DFT results

- CsBrF6 (R-3m, #166), under biaxial strain of +1.5% in the (11-20) plane: SG4 (remark: without LO-TO splitting) highest zone-center phonon 546 cm⁻¹; vs observed: unstrained CsBrF6 (R-3): highest zone-centre phonon = 562 cm⁻¹ (powder, Raman)